[r²SCAN] BaHfTi2O7 [Imma], at 16 GPa: hole effective mass mh* harmonically averaged over directions = 0.758 m₀
[PBE+D3(BJ)] NbSe2 [P-3m1], on the lattice of NbS2: electronic density of states near the Fermi level (within about 0.2 eV) = 0.489 states/eV per atom, mean carrier speed at the Fermi energy = 5.794 10⁵ m/s, G_VRH = 68.43 GPa, E_Hill = 170.0 GPa, elastic modulus C11 = 219.1 GPa, elastic modulus C12 = 55.39 GPa
[PBEsol] scandium niobate [No. 119]: lowest zone-center optical phonon frequency (negative if imaginary) = -42.70 cm⁻¹
[MS2] monoclinic cobalt metagermanate, ferromagnetic order: total magnetic moment per atom = 0.60 μB/atom
[LDA] BaCd₂CTe [No. 156]: enthalpy of formation = 0.07 eV/atom
[PBE+U] Ba₅Eu₂Pd₁₃ [No. 164]: average volume per atom = 22.5 Å³ per atom
[PBEsol] CuIn₃As₂Se₂ [No. 115], +1.5% [110] uniaxial strain (remark: doubtful): tension-positive uniaxial stress = 0.588 GPa
[PET-MAD-S 1.6+D3(BJ) (machine-learned potential)] wurtzite CuCl [P63mc] (remark: without LO-TO splitting): maximum zone-center phonon frequency (no LO-TO splitting) = 280 cm⁻¹; vs expt.: CuCl (F-43m): highest zone-centre phonon = 166 cm⁻¹ (4.2 K, inelastic neutron scattering)
[rev-vdW-DF2] CdCl2-type nickel chloride, +2% biaxial strain parallel to (0001): total magnetic moment per atom = 0.67 μB/atom
[r²SCAN] Lu2ScAlO6 [P-6m2]: calculated energy gap = 3.59 eV
[PBEsol] alpha-cesium lead bromide: cell parameter a = 5.868 angstrom, density = 4.765 g/cc, mean nearest-neighbour (NN) spacing = 3.177 angstrom; vs expt.: a = 5.874 Å (perovskite, high-temperature form); CsPbBr3 (orthorhombic, Pnma): density = 4.86 g/cm³
[r²SCAN] HfTiNb₂N₄ [No. 10], -1.5% biaxial strain parallel to (001): cell parameter a = 5.273 angstrom, lattice parameter b = 3.058 angstrom, c lattice constant = 5.494 angstrom, density = 9.267 g/cc, mean nearest-neighbour (NN) spacing = 2.159 angstrom, shortest Hf nearest-neighbour distance = 2.169 angstrom
[GFN1-xTB (tight binding)] molybdenum sulfide selenide [No. 187] (remark: doubtful: it relaxed to a cell whose proportions differ from the given one's by over 8%): average volume per atom = 19.1 Å³ per atom
[PBEsol] PbSn₄ [No. 119]: enthalpy of formation = 0.08 eV/atom
[PBE+rVV10L] ordered Sn₀.₁₂₅Ge₀.₈₇₅ [No. 8]: electronic density of states near the Fermi level (within about 0.2 eV) = 0.046 states/eV per atom
[PBE] DyAuGe [P63mc]: electronic density of states near the Fermi level (within about 0.2 eV) = 1.780 states/eV per atom, spin polarization near EF = -94.98 %, maximum atom-resolved spin moment = 4.879 μB